Computed values

[r²SCAN+rVV10] P2O5 [R-3m]: volume = 11.1 Å^3/atom; vs measured: P2O5 (Pnma): volume = 11.69 Å³/atom (diffraction)
[r²SCAN+U] NaTi2MoO6 [Cm]: formation enthalpy = -2.70 eV/atom
[r2SCAN] Mg2Pt3Al [P4/mmm]: magnetization M = 0.00 μ_B/atom
[r2SCAN] YFeC2 [Amm2]: mass density = 5.63 g/cm³, E_hull (compound itself excluded from the hull) = 28 meV atom⁻¹, cohesion energy = 6.29 eV/atom, electronic density of states at the Fermi level N(EF) = 0.04 per eV per atom
[HSE06] VO [P63/mmc]: computed Eg^dir = 3.40 eV, mass density = 5.65 g/cm³; vs measured: VO (Fm-3m): density = 5.758 g/cm³
[r2SCAN] CsCdSbSe3 [Ama2]: mass density = 4.91 g/cm³, E_hull (compound itself excluded from the hull) = 34 meV atom⁻¹
[r2SCAN] Nb3Ni3Si2B [P-62m]: computed electronic band gap = 0.00 eV
[r2SCAN] CsRbHg3In [R3m]: mass density = 7.61 g/cm³, E_hull (compound itself excluded from the hull) = 71 meV atom⁻¹, cohesion energy = 1.09 eV/atom, electronic density of states at the Fermi level N(EF) = 0.53 per eV per atom
[r²SCAN+U] KBaCoF6 [R-3m]: volume = 14.6 Å^3/atom
[r²SCAN+U] RbCuCoF7 [Pc]: volume = 13.5 Å^3/atom
[PBEsol+DMFT at 600 K, paramagnetic] quadruple perovskite CaCu3V4O12, double counting: following, kelvin: 600: paramagnetic DMFT band gap = 0.0 eV, DMFT quasiparticle mass enhancement m*/mb = 3.3, DMFT Sommerfeld coefficient per mole of formula units = 117.6 mJ/(mol K²), DMFT long-time local moment along one axis in the paramagnetic state, maximum over sites = 0.6 μ_B, maximum instantaneous local moment along a single axis (DMFT) = 1.61 μ_B
[PBE] CrMo2O6 [P42/mnm]: formation enthalpy = -1.94 eV/atom
[r²SCAN+rVV10] K4Cu3Cl8 [Cmmm]: magnetization M = 0.00 μ_B/atom
[r2SCAN] CaRuZnP2 [P4/nmm], no spin: volume = 18.2 Å^3/atom
[r²SCAN+U] NdVO3 [Pnma]: formation enthalpy = -3.22 eV/atom
[r2SCAN] Pt8In2Al [P4/mmm]: formation enthalpy = -0.50 eV/atom
[r2SCAN] KPaO3 [Fd-3m]: formation enthalpy = -3.31 eV/atom
[r²SCAN+U] BeCrO3 [Pnma]: formation enthalpy = -2.33 eV/atom
[HSE06] Ra2BaTeO6 [Fm-3m]: computed Eg^dir = 5.11 eV, mass density = 7.70 g/cm³, E_hull (compound itself excluded from the hull) = -13 meV atom⁻¹
[r²SCAN+DMFT on the frontier bands at 600 K] layered LiVO2 [R-3m], bands: r2scan, kelvin: 600: single-axis instantaneous local moment (frontier-band DMFT) = 1.99 μ_B
[r²SCAN+rVV10] Cu3Mn2O5F [Cm]: magnetization M = 0.55 μ_B/atom
[r²SCAN+rVV10] RbKNaSb [F-43m]: mass density = 3.33 g/cm³, E_hull (compound itself excluded from the hull) = 13 meV atom⁻¹, cohesion energy = 1.98 eV/atom
[r²SCAN+D4] (C4H6O4)(HCl)2 [P-1]: volume = 11.2 Å^3/atom
[r2SCAN] brownmillerite-type Sr2MnAlO5: elastic shear modulus = 64 GPa, modulus of elasticity = 165 GPa
[r²SCAN+U] Al2V3O6 [C2/m] (remark: the magnetic order is undecided): largest atomic magnetic moment = 2.07 μ_B, μ_0M_s = 0.00 T, E(lowest non-FM order) − E(FM) = -360 meV per magnetic atom
[r²SCAN+rVV10] Rb2SeO3 [P-3m1]: formation enthalpy = -1.62 eV/atom; vs measured: Rb2SeO3 (phase not stated): formation enthalpy = -973.17 kJ/mol (powder, 298.15 K, solution calorimetry)
[r2SCAN] HfMn6Ge6 [P6/mmm]: formation enthalpy = -0.26 eV/atom
[PBE] Tm(OH)2Cl [P21/m] (remark: 4f moments left out): magnetization M = 0.00 μ_B/atom
[r2SCAN] BeCr2S4 [Pnma]: magnetization M = 0.86 μ_B/atom
[r2SCAN] NaSbTe2 [Fdd2]: magnetization M = 0.00 μ_B/atom
[r²SCAN+U+rVV10] Rb2WI2Br4 [I4/mmm]: mass density = 4.88 g/cm³, E_hull (compound itself excluded from the hull) = 2 meV atom⁻¹
[r²SCAN+rVV10] LiPt2Zn [I4/mmm]: mass density = 14.27 g/cm³, E_hull (compound itself excluded from the hull) = 14 meV atom⁻¹, cohesion energy = 4.49 eV/atom, electronic density of states at the Fermi level N(EF) = 0.27 per eV per atom